r2SCAN predicts that Mg₂STe (P4/mmm, No. 123) (external pressure of 2 GPa) has a mean atomic volume of 21.5 Å³/atom.

rev-vdW-DF2 predicts that Zn₂Ge (Fd3̄m, No. 227) (remark: doubtful: it includes the strain energy of another functional's geometry) has an E_form of 0.18 eV per atom.

PBEsol predicts that ZnCdLi₂P₂ (R3m, No. 160) (+1% isotropic strain within the (0001) plane) (remark: doubtful) has a low-frequency dielectric constant of 17.8.

PBEsol predicts that GaTaCSi (P3m1) (at 1.5 GPa) has a mean atomic volume of 15.1 Å³/atom.

LDA predicts that L12 Pd₃Ti has a mean atomic volume of 14.1 Å³/atom. Experiment gives Pd3Ti (Pm-3m) a volume of 13.94 Å³/atom (diffraction).

MACE-MPA-0 (machine-learned potential) predicts that HfTi2V2N5 (R3m) (remark: without LO-TO splitting) has a highest phonon wavenumber at q = 0 (without LO–TO splitting) of 528 cm⁻¹.

PBEsol+D3(BJ) gives Sn2SSe3 (P-3m1) (P-3m1 order with 25% unlike pairs) (remark: doubtful: it relaxed to a cell whose proportions differ from the given one's by over 8%) an E_form of -0.46 eV per atom.

r2SCAN predicts that a two-dimensional crystal of NiCl₂ has an electron affinity χ of 4.95 eV.

PBEsol gives ZnCdSSe (P3m1, No. 156) (+1.5% isotropic strain within the (0001) plane) a mean atomic volume of 24.0 Å³/atom.

PBE gives ilmenite-type TiNiO₃ (uniaxial strain ε = +2.4% along [11̄00]) a lattice constant a of 5.145 Å, a cell length c of 13.74 Å, a mass per unit volume of 4.974 g/cm^3, a mean nearest-neighbor separation of 1.918 Å, a minimum first-shell distance around Ni of 2.043 Å and a longest Ni bond length in the first coordination shell of 2.121 Å. Experiment gives unstrained TiNiO3 (R-3) a density of 5.08 g/cm³. Experiment gives unstrained TiNiO3 (ilmenite, R-3) a = 5.031, c = 13.788 Å (298 K).

PET-MAD-S 1.6 (machine-learned potential) predicts that wurtzite GaN (-2% isotropic strain within the (0001) plane) has a mean atomic volume of 11.0 Å³/atom. In the lab, unstrained GaN (P63mc) shows a volume of 11.52 Å³/atom (diffraction).

PBEsol+D3 predicts that Ga₄Se₃S (R3m, No. 160) has a mean atomic volume of 23.5 Å³/atom.